DFT results

formula, symmetry, method, remark, magnetic moment [Bohr magnetons per atom], expt.
CeN, Fm-3m, optB88-vdW, -, 0.2, -
beta-pyrochlore KOs₂O₆, -, r²SCAN+D4, in its own antiferromagnetic order, 0.0, -
M-type hexaferrite BaFe₁₂O₁₉, -, RPBE, -, 0.6, "saturation moment per atom = 0.622 μB (M-type hexagonal ferrite, per formula unit, at 0 K)"
delta-MoN, P63mc, r²SCAN+rVV10, -, 0.0, -
CdCl2-type CoCl₂, -, r²SCAN+D4, in its own antiferromagnetic order, 0.0, -
LiEuPSe4, Ama2, DFT (PBEsol), in its own antiferromagnetic order, 0.0, -
GdN, Fm-3m, BLYP, in its own antiferromagnetic order, 0.0, saturation moment per atom = 3.5 μB
CdCl2-type NiCl₂, -, revPBE+D3, D3 may have made this false; in its own antiferromagnetic order, 0.0, -
ilmenite-type NiTiO₃, -, RPBE, in its own antiferromagnetic order, 0.0, "saturation moment per atom = 0.446 μB (in a saturating field, 1.5 K, pulsed-field magnetisation)"
LaNi₁₂B₆, Cmc2₁, HSE06+D3, -, 0.0, -
spinel CdCr2O4, Fd-3m, BEEF-vdW, in its own antiferromagnetic order, 0.0, -
clinopyroxene LiCrGe₂O₆, P2₁/c, r²SCAN0, -, 0.3, -
K₂FeGe₃Se₈, P2₁, LAK, -, 0.0, -
rock-salt TiN, Fm-3m, HSE06 hybrid DFT, -, 0.0, -
Sc₂Al, P6₃/mmc, vdW-DF-cx, -, 0.0, -
gamma-TiAl, P4/mmm, PBE+D3, -, 0.0, -
Sr₂CuO₂Br₂, I4/mmm, DFT (PBEsol), -, 0.0, -
wüstite (FeO), -, revTPSS, in its own antiferromagnetic order, 0.0, -
D03 Fe₃Ga, -, HSEsol, -, 2.2, -
A15 Cr₃Ga, -, B3LYP, in its own antiferromagnetic order, 0.0, -
CrF₃, R3̄c, r²SCAN+D4, in its own antiferromagnetic order, 0.0, -
GdPt, Pnma, DFT (PBEsol), -, 3.6, "net moment = 3.35 μB/atom (at 4.2 K, from the spontaneous magnetisation)"
FeSb₂O₄, P4₂/mbc, B3LYP, in its own antiferromagnetic order, 0.0, -
mullite-type Bi₂Fe₄O₉, -, optB88-vdW, in its own antiferromagnetic order, 0.0, -